Compound, Space group, Case, Method, Remark, Result, experimental value
Sc₂YAl₂N₅, "R3̄m, no. 166", -, DFT (PBEsol), without LO-TO splitting, highest optical phonon frequency at Γ 703 cm-1, -
Si₇C, "I4̄2m, no. 121", -, vdW-DF2, -, computed band gap 0.8 eV, -
BaSi₂ (barium disilicide), "P4₃32, no. 212", +2.4% biaxial (001) strain at constant perpendicular cell length, HSE06 hybrid DFT, -, computed lowest direct bandgap 0.388 eV; total energy per atom referenced to zero strain 11.29 meV/atom; mean biaxial stress (tension positive) 2.890 GPa, "BaSi2 (Pnma): smallest direct gap = 1.39 eV (film, 500 nm, 295 K, direct absorption edge from photocurrent spectrum)"
Pt₂NiGe, "Fmmm, no. 69", -, SG4, "doubtful: the average over energy may be far from the value at the Fermi level itself, and can even change the other way", DOS near EF (about ±0.2 eV) 0.392 states/eV per atom, -
CsMgAs, P4/nmm, -, N12-SX, -, computed band gap 1.8 eV, -
Al₂SbAs, "P4/mmm, no. 123", -, PET-OMat-S (machine-learned potential), -, highest zone-center phonon frequency of the computed cell 262.4 cm-1, -
In₅N₄P, "R3m, no. 160", -, PET-OMat-S (machine-learned potential), -, c44 34.92 GPa; νH 0.318; estimated Vickers hardness (empirical correlation) 6.173 GPa; polycrystalline longitudinal sound velocity 4.994 km s⁻¹; transverse elastic wave velocity in the polycrystal 2.579 km s⁻¹; Debye temperature ΘD from the average sound velocity 328.9 K, -
LiMoCl6, R-3, -, DFT (PBEsol), -, transverse elastic wave velocity in the polycrystal 1.961 km s⁻¹; Debye temperature ΘD from the average sound velocity 230.6 K, -
SrN6, Fddd, at 2.5 GPa, r2SCAN meta-GGA, -, frequency of the lowest Γ-point optical mode (negative values denote imaginary frequencies) 16.66 cm-1, -
ScRhCuSi2, I-4m2, -, DFT (PBEsol), without LO-TO splitting, highest optical phonon frequency at Γ 495 cm-1, -
LuHfSbO₆, "P312, no. 149", -, DFT (PBEsol), -, B0 157 GPa, -
Ti6ZnSn, Pm-3, on the lattice of Ti6ZnGa, HSEsol, -, DOS near EF (about ±0.2 eV) 0.698 states/eV per atom, -